Crystal, Space group, Case, Theory, Remark, Calculated bandgap [eV], experiment
beta-SeCl4, -, -, PBE0, it relaxed far from the starting structure, 4.87, -
LiGaSe2, Pna21, -, optB88-vdW, -, 1.96, "band gap = 3.66 eV (at 80 K, from the optical absorption edge, on a single crystal)"
scheelite SrWO4, I41/a, geometry optimized with r2SCAN, G0W0 from r²SCAN, -, 7.16, -
BiSeI, Pnma, -, HSE06+D3, -, 2.14, optical gap = 1.3 eV (light polarised E parallel to c)
Zn3In2S6, P3m1, cell and ions relaxed in r2SCAN+rVV10, HISS, -, 1.06, "optical gap = 2.74 eV (extrapolated as for an indirect gap, at room temperature, by diffuse reflectance, on a powder)"
BiTeI, P3m1, -, r²SCAN0, -, 2.53, "optical gap = 0.39 eV (295 K, absorption)"
cubic SrGeO3, -, -, HSEsol, -, 2.36, band gap = 2.7 eV (cubic perovskite)
pyrochlore La2Hf2O7, Fd-3m, -, SCAN, -, 4.77, "La2Hf2O7 (Fd-3m): band gap = 5.6 eV (film, photoconductivity)"
klockmannite CuSe, P63/mmc, -, HSE06+D3, -, 0.00, -
NaCl-type BaSe, -, cell and ions relaxed in r2SCAN+rVV10, DD-RSH-CAM with spin-orbit coupling, -, 3.29, band gap = 3.58 eV
rock-salt MgS, Fm-3m, -, DFT-PBE, -, 2.74, -
stibiocolumbite (NbSbO4), -, -, r²SCAN0, -, 4.77, band gap = 3.12 eV (powder)
Zn3As2, P42/nmc, -, DFT-HSE06, -, 0.58, Zn3As2 (α): band gap = 0.93 eV (298 K)
Pb7Bi4Se13, C2/m, cell and ions relaxed in r2SCAN+rVV10, G0W0 from HSE06, -, 1.01, "optical gap = 0.23 eV (at an unstated temperature, by diffuse reflectance)"
alpha-Li3N, -, geometry optimized with r2SCAN, r²SCANh, -, 2.05, band gap = 2.2 eV (300 K)
orthorhombic LaRhO3, -, -, DFT-HSE06, -, 2.15, "band gap = 1.6 eV (perovskite, approximate value)"
Pd3P2S8, P-3m1, -, DFT-HSE06, -, 2.73, "optical gap = 2.0 eV (roughly, at 300 K, from a Tauc plot of transmittance, on an exfoliated single crystal)"
orthorhombic PdSe2, Pbca, geometry optimized with r2SCAN, B3LYP, it relaxed far from the starting structure, 1.37, "band gap = 0.4 eV (powder, resistivity)"
Ba2HgS5, Pnma, cell and ions relaxed in r2SCAN+rVV10, G0W0 from HSE06, -, 3.52, -
orthorhombic perovskite LaScO3, -, geometry optimized with r2SCAN, r²SCANh, -, 5.51, band gap = 6.0 eV (onset of optical conductivity)
Cd4P2I3, Pbca, -, DFT-PBE, -, 1.40, -
AgVO2(IO3)2, Pccn, -, RPBE, it relaxed far from the starting structure, 1.35, -
K3NaSn3Se8, P4/nbm, cell and ions relaxed in r2SCAN+rVV10, G0W0 from PBE, -, 2.68, K3NaSn3Se8 (tetragonal): band gap = 2.2 eV
rock-salt AgBr, Fm-3m, geometry optimized with r2SCAN, DD-RSH-CAM with spin-orbit coupling, -, 2.90, "band gap = 2.5 eV (powder, UV-vis diffuse reflectance)"